compound; space group; system; functional; remark; result; expt.
ordered Zr₀.₅Ti₀.₅CoBi; P4̄m2; on the lattice of ZrTiCo2Sb2; r²SCAN; -; "average nearest-neighbor distance ⟨dNN⟩ 2.576 Å; ⟨dNN⟩ (Bi site, 4-fold coordination) 2.584 Å"; -
ordered SnS₀.₂₅Se₀.₂₅Te₁.₅; Pm; -; PET-MAD-S 1.6 (machine-learned potential); doubtful: it includes the strain energy of another functional's geometry; ΔEf -0.2 eV/atom; -
RuNiCu; I4mm; -; MACE-MPA-0 (machine-learned potential); -; ΔEf 0.2 eV/atom; -
Pd; Fm-3m; -; GGA-PBEsol; -; "density of states N(E) averaged over approximately EF ± 0.2 eV 2.148 states/eV per atom; average electron speed at the Fermi level 2.949 10⁵ m/s; Voigt–Reuss–Hill shear modulus 53.58 GPa; VRH Young's modulus 148.0 GPa; C11 248.3 GPa; C12 187.4 GPa"; shear modulus = 48 GPa (polycrystal, 298 K), Young's modulus = 112 GPa (fcc, 298 K), C11 = 227.1 GPa (single crystal, 300 K), C12 = 171 GPa (fcc, single crystal)
ScPb₂TaO₆; P4/mmm; -; GGA-PBE; -; "a-axis lattice constant 4.084 Å; lattice constant c 8.264 Å; density 8.869 g/cm³; average nearest-neighbor distance ⟨dNN⟩ 2.160 Å"; -
KSrCO₃F; P6̄m2; +3% uniaxial strain along [0001]; PBE+D3(BJ)-ATM; -; static k value 10; -
WReS₄; P3̄m1; -; BLYP; doubtful; density of states N(E) averaged over approximately EF ± 0.4 eV 0.448 states/eV per atom; -
ordered Ta₀.₂₅Nb₀.₇₅P; Cc; Cc order with 50% unlike pairs; GGA-PBEsol; -; cell volume per atom 16 Å³ per atom; -
MgZn4O5; R3m; -; GGA-PBEsol; -; directional harmonic mean hole mass ⟨1/mh*⟩⁻¹ 0.584 m0; -
Re₃Fe₃Pd₂; Amm2; -; MACE-MPA-0 (machine-learned potential); -; ΔEf 0.1 eV/atom; -
demicheleite-(Br) (BiSBr); Pnma; +2% biaxial strain in the (010) plane; HSE06@PBE; -; theoretical minimum direct band gap 2.839 eV; BiSBr (Pnma): smallest direct gap = 1.97 eV (nanostructure, diffuse reflectance)
TaSbO₅; Cmcm; at 4.5 GPa; PET-MAD-S 1.6 (machine-learned potential); -; cell volume per atom 17 Å³ per atom; -